Computed values

According to r2SCAN meta-GGA, MgTi4Fe3Co2 (R-3m, No. 166) (no spin) has a crystallographic density Dx of 6.54 g/cc, a cohesive energy Ec of 4.56 eV per atom and a density of states at the Fermi level of 0.28 per eV per atom.

According to PBEsol+DMFT at 600 K, paramagnetic, Sr2RuNbO6 (I4/m) has a maximum DMFT instantaneous local moment √⟨m_z²⟩ of 1.40 Bohr magnetons, a largest long-lived local moment along one axis in paramagnetic DMFT of 0.84 Bohr magnetons and a DMFT gap in the paramagnetic phase of 0.0 eV.

At the r2SCAN meta-GGA level, Mg4Rh7As6 (Im-3m, No. 229) shows a shear modulus of 70 GPa and an E of 182 GPa.

According to r2SCAN+U, Ni2Mn3O8 (C2/m, No. 12) has a formation energy from the elements of -1.7 eV per atom.

At the HSE06 hybrid DFT level, CaSnSe2 (R-3m, No. 166) shows a theoretical E_gap of 1.4 eV.

At the HSE06 hybrid DFT level, ordered Ba0.75Sr0.25O (Pm-3m, No. 221) shows a theoretical smallest direct band-gap energy Eg,dir of 3.46 eV and a theoretical Eg (with SOC) of 3.36 eV.

According to r2SCAN+rVV10, RbAgHfTe3 (P21/m) has a net magnetization of 0.0 μB per atom.

According to r2SCAN meta-GGA, the (001) surface of BaP8 (P-1) has a surface energy γ of 0.5 J/m².

At the r2SCAN+DMFT at 600 K with a fixed double counting, paramagnetic level, Fe7Ge (R-3m) (double counting: fixed, bands: r2scan, kelvin: 600) shows a DMFT gap in the paramagnetic phase of 0.0 eV, a largest long-lived local moment along one axis in paramagnetic DMFT of 2.23 Bohr magnetons and a maximum DMFT instantaneous local moment √⟨m_z²⟩ of 2.55 Bohr magnetons.

At the HSE06, without spin-orbit coupling level, orthorhombic perovskite erbium aluminate (remark: 4f levels left out) shows a theoretical energy gap of the cell's light-absorbing material of 7.77 eV.

According to the RPA on the spins' coupling (on r2SCAN+U's orbitals), K3FeAs2O6 (P-3m1, No. 164) (remark: too small to rank the orders) has an E_AFM − EFM (RPA) of -1 meV per magnetic atom.

At the r2SCAN meta-GGA level, In3AlN4 (I-42m) shows a theoretical E_gap of 0.8 eV.

According to r2SCAN meta-GGA, Li2MgH4 (Pbam, No. 55) has an average H2 desorption energy for complete release of 1.28 eV per molecule and a maximum mass loss as H2 of 9.55 %.

At the PET-OMat, by classical dynamics level, Fe7Ir (Im-3m) (temperature: 1600) shows an average linear CTE (300–1600 K, MD with a universal MLIP) of 11.5 10⁻⁶/K.

According to r2SCAN meta-GGA, VWC (P3m1, No. 156) has a volume per atom of 12 Å^3/atom.

According to r2SCAN+D4, the (11-2) surface of Sb2C4O5F12 (C2/c) has a surface energy γ of 0.1 J/m².

According to r2SCAN meta-GGA, Dy2Al3Si2 (C2/m, No. 12) has a shear modulus of 72 GPa and an E of 173 GPa.

According to r2SCAN+rVV10, SbTe (P-3m1, No. 164) has a shear modulus of 22 GPa and an E of 53 GPa.

According to r2SCAN meta-GGA, HfCoGe2 (P4/nmm, No. 129) has a crystallographic density Dx of 10.07 g/cc, an energy relative to competing phases of 38 meV/atom, a cohesive energy Ec of 5.15 eV per atom and a density of states at the Fermi level of 0.40 per eV per atom.

When Cu2GeS3 (Cc) is measured, the formation enthalpy is -214 kJ/mol (by electromotive force measurements). At the r2SCANh level, monoclinic copper germanium sulfide shows a formation energy from the elements of -0.4 eV per atom.

According to r2SCAN meta-GGA, Co2Al3 (I4/mmm, No. 139) has a bulk modulus of 161 GPa.

According to r2SCAN meta-GGA, Li5Fe5Ti2O12 (P1, No. 1) has a volume per atom of 9 Å^3/atom.

According to r2SCAN+DMFT at 600 K with a fixed double counting, paramagnetic, Fe4AlSi3 (R3, No. 146) (double counting: fixed, bands: r2scan, kelvin: 600) has a DMFT gap in the paramagnetic phase of 0.0 eV and an instantaneous local moment (DFT+DMFT) of 1.626 Bohr magnetons.

At the r2SCAN meta-GGA level, a (100)-oriented Mg3SbN surface (Pm-3m, No. 221) (remark: may be polar) shows a surface energy γ of 1.2 J/m².

According to HSE06+D3, Li2B2Se5 (Cmcm) has a net magnetization of 0.0 μB per atom.

According to r2SCAN meta-GGA, the (0001) surface of NaBC (P63/mmc) has an electron work function of 3.0 eV.

According to PBEsol+DMFT at 600 K with J = 0.38 eV and a fixed double counting, paramagnetic, Mn5ZnGa4 (P4/mmm, No. 123) (j: 0.38, double counting: fixed, bands: pbesol, kelvin: 600) has a DMFT gap in the paramagnetic phase of 0.0 eV, a largest long-lived local moment along one axis in paramagnetic DMFT of 1.75 Bohr magnetons and a maximum DMFT instantaneous local moment √⟨m_z²⟩ of 2.40 Bohr magnetons.

At the r2SCAN meta-GGA level, AgZn2AlTe4 (I-42m) shows a shear modulus of 21 GPa and an E of 56 GPa.

At the r2SCANh level, Sc3AlO6 (R-3) shows a formation energy from the elements of -3.8 eV per atom.

At the r2SCAN+U level, ScV2O6 (Cm, No. 8) shows a bulk modulus of 47 GPa.

Experimentally, LiCN (Pnma) has a density of 1.0755 g/cm³ (orthorhombic). At the r2SCAN meta-GGA level, lithium cyanide (Pnma, No. 62) shows a crystallographic density Dx of 1.05 g/cc, an energy relative to competing phases of 308 meV/atom and a cohesive energy Ec of 4.99 eV per atom.

According to r2SCAN meta-GGA, a (10-11)-oriented Sr3CrN3 surface (P63/m, No. 176) (no spin) has an electron work function of 2.5 eV.